Simulation summary

c-Si by modified Tersoff (force field) => Vickers hardness (empirical model) 10.41 GPa, aggregate compressional wave velocity V_P 9.097 km/s, polycrystalline transverse sound velocity 5.444 km/s, Debye temperature (elastic) 660.1 K [observed: Knoop hardness = 1150 kgf/mm² (cubic, 298 K), longitudinal speed of sound = 8.4 km/s (298 K), transverse speed of sound = 5.34 km/s, Debye temperature = 647 K]
zinc-blende GaSb (space group F-43m) by PBE => Vickers hardness (empirical model) 4.294 GPa, aggregate compressional wave velocity V_P 3.949 km/s, polycrystalline transverse sound velocity 2.317 km/s, Debye temperature (elastic) 246.1 K [observed: Knoop hardness = 4.48 GPa (sphalerite, varies by 0.27 GPa with indenter orientation), longitudinal speed of sound = 4.3 km/s, transverse speed of sound = 2.52 km/s, Debye temperature = 266 K (zincblende, 300 K)]
Al₄N₃P (space group P4̄3m, No. 215) by optB88-vdW => Vickers hardness (empirical model) 13.27 GPa, aggregate compressional wave velocity V_P 9.565 km/s, polycrystalline transverse sound velocity 5.471 km/s, Debye temperature (elastic) 773.9 K
α-Ge by PET-OMat-S (machine-learned potential) => Vickers hardness (empirical model) 6.301 GPa, aggregate compressional wave velocity V_P 4.703 km/s, polycrystalline transverse sound velocity 2.881 km/s, Debye temperature (elastic) 328.3 K [observed: Knoop hardness = 800 kgf/mm², or 7.85 GPa (diamond, 298 K), longitudinal speed of sound = 5400 m/s, transverse speed of sound = 3.1 km/s (293 K), Debye temperature = 370 K (diamond structure, approximate value)]
diamond cubic Sn by GFN1-xTB (tight binding) => Vickers hardness (empirical model) 2.661 GPa, aggregate compressional wave velocity V_P 3.791 km/s, polycrystalline transverse sound velocity 1.755 km/s, Debye temperature (elastic) 180.9 K [observed: Debye temperature = 210 K (gray); Sn (I41/amd): Vickers hardness = 5 kgf/mm², or 0.049 GPa, longitudinal speed of sound = 3.32 km/s (293 K, isotropic solid), transverse speed of sound = 1.67 km/s (polycrystal, 295 K)]
zinc-blende AlP (space group F4̄3m, No. 216) by MACE-MPA-0 (machine-learned potential) => Vickers hardness (empirical model) 6.701 GPa, aggregate compressional wave velocity V_P 8.164 km/s, polycrystalline transverse sound velocity 4.367 km/s, Debye temperature (elastic) 529.1 K [observed: Knoop hardness = 500 kgf/mm² (zincblende, 300 K), Debye temperature = 687 K (300 K)]
zinc-blende InP by PET-OMat-S (machine-learned potential) => Vickers hardness (empirical model) 4.645 GPa, aggregate compressional wave velocity V_P 4.656 km/s, polycrystalline transverse sound velocity 2.593 km/s, Debye temperature (elastic) 288.5 K [observed: Knoop hardness = 401 kgf/mm², or 3.93 GPa (zincblende), longitudinal speed of sound = 5.13 km/s (zincblende, 300 K), transverse speed of sound = 3.08 km/s, Debye temperature = 322 K (calorimetric, low-temperature specific heat)]
zinc-blende InSb (space group F-43m) by LDA => Vickers hardness (empirical model) 3.265 GPa, aggregate compressional wave velocity V_P 3.591 km/s, polycrystalline transverse sound velocity 1.918 km/s, Debye temperature (elastic) 198.0 K [observed: Knoop hardness = 2.2 GPa, longitudinal speed of sound = 3.59 km/s (293 K), transverse speed of sound = 1.91 km/s (293 K), Debye temperature = 202 K]
InN (space group F4̄3m, No. 216) by PBEsol => Vickers hardness (empirical model) 7.966 GPa, aggregate compressional wave velocity V_P 5.454 km/s, polycrystalline transverse sound velocity 2.767 km/s, Debye temperature (elastic) 370.1 K [observed: InN (P63mc): Debye temperature = 674 K (300 K); InN (wurtzite, P63mc): Knoop hardness = 1140 kgf/mm²]